First-principles data

Formula  Space group  Case  measured  Functional  Remark  Static permittivity
Sn3AsO4F3  R3  on the lattice of Sn3PO4F3  -  PBEsol  -  19.4
Li2LaYSe4  P2/m  -  -  r²SCAN  -  23.5
titanium orthosilicate  Pnc2  -  Ti0.5Si0.5O2 (alloy): static permittivity 23 (sol-gel film calcined at 600 C, 0.5 kHz to 13 MHz, approximate)  PBEsol  -  26.0
CsMg2GaSe4  I-42m  -  -  PBEsol  doubtful  9.5
α-Zn2V2O7  C2/c  +1% biaxial strain in the (001) plane  unstrained Zn2V2O7 (C2/c): static permittivity 9.67 (polycrystal, microwave dielectric measurement)  r²SCAN  -  9.5
lanthanum aluminate  Imma  -  LaAlO3 (phase not stated): static permittivity 23 (298 K, approximate)  PBEsol  -  26.8
RbK2ScCl6  R-3  +1.5% strain applied along the [11-20] axis  -  r²SCAN  -  5.7
delafossite ScCuO2  R-3m  -2.4% uniaxial strain along [1-100], other dimensions held  -  r²SCAN  -  12.0
Sr3GeO5  P-43m  -  -  r²SCAN  -  10.5
BaSr2Ca2O5  C2/m  -  -  r²SCAN  -  25.5
BeMgCd2Te4  P-42m  +1.6% biaxial strain in the (001) plane  -  r²SCAN  -  9.6
K3BAs2  C2/c  -  -  r²SCAN  -  8.8
BaBiO2I  I4mm  -  -  PBEsol  -  23.8
MgSbAs  Pna21  -  -  PBEsol  doubtful  12.8
CaNiF6  R-3  +3% strain applied along the [1-100] axis  -  r²SCAN  -  5.6
Al2CS  I-42d  -  -  PBEsol  -  10.7
cadmium metagermanate  R-3  with the lattice vectors of ZnGeO3  -  PBEsol  -  10.1
Bi2ScAlO6  R3  (0001) plane strained biaxially by +0.75%  -  r²SCAN+D3(BJ)  -  44.6
MgBe5S2Te4  P3m1  -  -  PBEsol  doubtful  9.6
FrKBr2  R-3m  on the lattice of FrKCl2  -  PBEsol  -  4.9
Li6TePo2  Immm  -  -  r²SCAN  -  8.7
ZnInGaS4  I-4  -  -  r²SCAN  -  9.0
Ca2TeF2  Fmmm  -  -  PBEsol  doubtful: it relaxed to a cell whose proportions differ from the given one's by over 8%  14.8
cesium hexachlorotitanate  P-3m1  -  -  PBEsol  -  8.5